KNa2PS4 (I-42m) was studied in HSE06 hybrid DFT, where its computed direct gap Eg,dir equals 3.763 eV and its hole effective mass mh* harmonically averaged over directions equals 1.566 m_0.

Within DFT (PBEsol), SrCdSbH (P3m1) (on the lattice of SrZnSbH) is found to have a computed direct gap Eg,dir of 1.835 eV.

Li2B2ZrO6 (R-3m) was studied in DFT-LDA, where its computed direct gap Eg,dir equals 2.914 eV.

Within GAM, Ba3Ca2SnS6 (C2) (on the lattice of Ba3Pb2SnS6) is found to have a computed direct gap Eg,dir of 2.586 eV.

Na2K2GeO4 (C2/m) was studied in evGW0@r2SCAN, where its computed direct gap Eg,dir equals 2.374 eV.

Within HSE06 hybrid DFT, Ag3Na3Sb2 (R-3m) is found to have a computed direct gap Eg,dir of 1.047 eV.

Measurements on unstrained InSe (rhombohedral, R3m) find a smallest direct gap of 1.35 eV. InSe (C2/m) ((100) plane strained biaxially by -0.75%) was studied in r2SCAN+rVV10 (remark: doubtful: it relaxed to a cell whose proportions differ from the given one's by over 8%), where its computed direct gap Eg,dir equals 1.605 eV.

Within HISS+SOC, MgCd5S6 (R3) (on the lattice of MgCd5Se6) is found to have a computed direct gap Eg,dir of 2.560 eV.

Within HSE06 hybrid DFT, Pb4SnS3Se2 (Imm2) (-3% biaxial strain in the (100) plane) (remark: doubtful: the gap is so narrow that the bands may be crossed or inverted) is found to have a computed direct gap Eg,dir of 0.356 eV.

As measured, unstrained Ga0.5In0.5P (alloy, F-43m) has a band gap of 1.9 eV (298 K, direct, random alloy (disordered Ga/In)). Within r2SCAN meta-GGA, CuAu-ordered GaInP2 (-0.5% uniaxial strain parallel to [001]) is found to have a computed direct gap Eg,dir of 1.375 eV.

CuNO3 (R-3c) was studied in GW (G0W0 from HSE06), where its computed direct gap Eg,dir equals 2.666 eV.

MoHgO4 (C2/c) was studied in r2SCAN+D3(BJ), where its computed direct gap Eg,dir equals 2.788 eV.

Within r2SCAN meta-GGA, Al4As3Sb (Pmm2) ((001) plane strained biaxially by +0.5%) is found to have a computed direct gap Eg,dir of 1.210 eV.

SrLi2Na2P2 (R-3m) was studied in HSE06 hybrid DFT, where its computed direct gap Eg,dir equals 1.898 eV, its isotropic shear modulus μ (Hill approximation) equals 30.52 GPa, its E_VRH equals 72.19 GPa, its elastic constant C11 equals 89.99 GPa, its elastic constant C12 equals 19.02 GPa and its elastic constant C13 equals 16.76 GPa.

Within r2SCAN+SOC, Ag2CaBaAs2 (P-3m1) ((11-20) plane strained biaxially by +1%) is found to have a computed direct gap Eg,dir of 0.150 eV.

Within DFT (PBEsol), NbYMg2O6 (R3) is found to have a computed direct gap Eg,dir of 3.857 eV.

CaMgBiCl (R-3m) was studied in HISS+SOC, where its computed direct gap Eg,dir equals 1.715 eV.

MgCd4Se2Te3 (Imm2) was studied in r2SCAN+rVV10, where its computed direct gap Eg,dir equals 1.292 eV.

Experimentally, CdCu2SiS4 (orthorhombic, Pmn21) has a band gap of 2.45 eV. CdCu2SiS4 (I-42m) was studied in DFT (PBEsol), where its computed direct gap Eg,dir equals 1.053 eV.

As measured, Ga0.25Al0.75As (alloy, F-43m) has a smallest direct gap of 2.42 eV (300 K, Schottky barrier photoresponse). Al3GaAs4 (P-43m) was studied in HSE06 hybrid DFT, where its computed direct gap Eg,dir equals 2.099 eV.

In experiments on PbHfO3 (perovskite, Pbam), the band gap is 3.4 eV (optical measurement). Within M11, PbHfO3 (R3m) is found to have a computed direct gap Eg,dir of 9.469 eV.

In the lab, unstrained Cu2O (cuprite, Pn-3m) shows a band gap of 2.1 eV. Within r2SCAN meta-GGA, cuprite Cu2O ((111) plane strained biaxially by -1.5%) is found to have a computed direct gap Eg,dir of 0.731 eV.

Within DD-r2SCANH, CClF3 (Cmc2_1) (8 GPa) is found to have a computed direct gap Eg,dir of 11.49 eV.

Within PBEsol+D3(BJ)-ATM, IrBaAgH6 (F-43m) is found to have a computed direct gap Eg,dir of 3.165 eV.

IrCdRbBr4Cl2 (C2) ((100) plane strained biaxially by +3.6%) was studied in ωB97X, where its computed direct gap Eg,dir equals 8.371 eV.

In the lab, MgSiO3 (enstatite, Pbca) shows a band gap of 8.8 eV (300 K, normal-incidence specular reflectance). MgSiO3 post-perovskite was studied in HSE06 hybrid DFT, where its computed direct gap Eg,dir equals 7.038 eV.

Within r2SCAN meta-GGA, Cu2YLaS4 (P-3m1) ((11-20) plane strained biaxially by -0.75%) is found to have a computed direct gap Eg,dir of 2.446 eV.

Within HSE06 hybrid DFT, Na4H2O2BrCl (Pm) (-3% uniaxial strain along [010], other dimensions held) is found to have a computed direct gap Eg,dir of 4.789 eV, a strain energy Es of 3.279 meV/atom and a σ_uniaxial (tensile > 0) of -2.219 GPa.

ZnMg2N2 (I4/mmm) ((100) plane strained biaxially by -1.2%) was studied in DFT (PBEsol), where its computed direct gap Eg,dir equals 0.357 eV.

HfTi2SiO8 (Cmm2) (at 3 GPa) was studied in PBEsol0, where its computed direct gap Eg,dir equals 4.125 eV.

Within HSE06 hybrid DFT, MgTl2SiS4 (I-42m) (constrained to the K2MgSiS4 lattice) is found to have a computed direct gap Eg,dir of 1.524 eV.

Within DFT (PBEsol), PbB2GeO6 (R-3) is found to have a computed direct gap Eg,dir of 4.318 eV.